We ran SCAN on fluorite-type CoSi2 in Fm-3m (3 GPa) and found that its volume per atom is 12 A^3/atom. Measurements on CoSi2 (Fm-3m) at ambient pressure find a volume of 12.87 Å³/atom (diffraction).

When TiCr3Al2C2 in P3m1 is calculated with MACE-MPA-0 (machine-learned potential), the volume per atom is 12 A^3/atom.

When PdHg2Zn in Pmm2 is calculated with MACE-MPA-0 (machine-learned potential), the volume per atom is 19 A^3/atom.

When Ti3TaCo12 in R-3m is calculated with EAM (force field), the volume per atom is 13 A^3/atom.

We ran MACE-MPA-0 (machine-learned potential) on ordered Sc0.25In0.25Al0.5N in Pm and found that its volume per atom is 13 A^3/atom.

We ran DFT-r2SCAN on LiCaSb in P4/nmm ((001)-plane biaxial strain: +3%) and found that its volume per atom is 26 A^3/atom.

We ran DFT-PBE on ordered Hf0.4Zr0.2Ti0.4N in R-3m (-1.5% [0001] uniaxial strain) and found that its volume per atom is 11 A^3/atom.

We ran DFT-PBEsol on Ba2LaCu3O7 in Pmmm and found that its volume per atom is 13 A^3/atom.

We ran PET-OMat-S (machine-learned potential) on YNi3 in Pm-3m and found that its volume per atom is 14 A^3/atom. Experiment gives YNi3 (R-3m) a volume of 14.57 Å³/atom (diffraction).

We ran PET-MAD-S 1.6+D3(BJ) (machine-learned potential) on Ga4Al2SbPAs4 in C2 and found that its volume per atom is 23 A^3/atom.

We ran DFT-PBEsol on ordered CdS0.6Se0.4 in R3m ((0001)-plane biaxial strain: +2%) and found that its volume per atom is 27 A^3/atom.

We ran DFT-PBEsol on perovskite CsCdF3 and found that its volume per atom is 18 A^3/atom.

We ran PET-MAD-S 1.6 (machine-learned potential) on Cs2GeCl6 in Fm-3m ((001)-plane biaxial strain: -2.25%) and found that its volume per atom is 30 A^3/atom. In the lab, unstrained Cs2GeCl6 (Fm-3m) shows a volume of 29.56 Å³/atom (diffraction).

We ran rigid-ion Morse (force field) on ordered Ge0.25Si0.75O2 in C2/m ((100)-plane biaxial strain: +1.5%) and found that its volume per atom is 9 A^3/atom.

We ran rigid-ion Morse (force field) on Zn2SiO4 in I-42d (-2% biaxial strain in the (001) plane) and found that its volume per atom is 11 A^3/atom. As measured, unstrained Zn2SiO4 (R-3) has a volume of 12.46 Å³/atom (diffraction).

We ran SevenNet-0 (machine-learned potential) on ScPb2TaO6 in P4/mmm and found that its volume per atom is 14 A^3/atom.

When RuCu in P-6m2 is calculated with PET-OMat-S (machine-learned potential), the volume per atom is 13 A^3/atom.

When AgAsBr4 in P2/m (1 GPa) is calculated with PBEsol+D3(BJ), the volume per atom is 26 A^3/atom.

When L21 MnCo2Sb is calculated with DFT-PBEsol, the volume per atom is 13 A^3/atom.

When Ta2O5 in I4/mmm is calculated with DFT-PBEsol, the volume per atom is 19 A^3/atom. Experiment gives Ta2O5 (Pmmm) a volume of 12.73 Å³/atom (diffraction).

We ran DFT-PBEsol on CdZnCl4 in I-4 (-1% biaxial strain in the (100) plane) and found that its volume per atom is 28 A^3/atom.

When rock-salt AgF in Fm-3m is calculated with DFT-PBEsol, the volume per atom is 15 A^3/atom. As measured, it has a volume of 14.89 Å³/atom (diffraction).

When ordered AlP0.5As0.25Sb0.25 in P-42m (-2.4% [110] uniaxial strain) is calculated with PBE+D3, the volume per atom is 23 A^3/atom.

When BiBO3 in Pnma (3 GPa) is calculated with DFT-PBEsol, the volume per atom is 11 A^3/atom. When BiBO3 (P21/c) at ambient pressure is measured, the volume is 13.07 Å³/atom (diffraction).